Computed values

formula  space group  measured  method  volume [Å^3/atom]
Sm3GaC  Pnma  -  r2SCAN meta-GGA  24.4
MgZnSnO4  Imma  -  r2SCAN meta-GGA  11.5
LiSnP  P6_3mc  -  r2SCAN+rVV10  22.1
MgVO3  P-1  MgVO3 (Cmmm): volume 13.88 Å³/atom (diffraction)  r2SCAN meta-GGA  10.0
WRh2  Pnma  -  r2SCAN meta-GGA  14.3
alpha-Fe2O3  R-3c  volume 10.06 Å³/atom (diffraction)  r2SCAN+U+rVV10  10.1
TiRuGe  Ima2  -  DFT (PBEsol)  14.6
A15 Ta3Au  -  volume 17.78 Å³/atom (diffraction)  r2SCAN meta-GGA  17.7
Mg6Ni16Si7  Fm-3m  -  r2SCAN meta-GGA  12.1
Y2Pt3Cu  R-3m  -  r2SCAN meta-GGA  18.0
Zn8Fe4SbO4(PO4)7  P1  -  r2SCAN+U  12.4
YMg4Ga2  P4_2/mnm  -  r2SCAN meta-GGA  21.5
MnAl3  P-1  -  r2SCAN meta-GGA  15.3
Lu2Mo4O15  P21/c  -  r2SCAN+U  15.4
RuZn15Sn16Sb32  P-4  -  DFT (PBEsol)  31.0
ordered Mg0.75Cd0.25S  Pm-3m  -  r2SCAN+rVV10  18.3